Benchmark for Nb4B3C2 (Cmcm)

Volume. Calculations give 10.64 Å³/atom with r2SCAN meta-GGA and 10.68 Å³/atom with GGA-PBE. In the lab it is 10.55 Å³/atom (diffraction).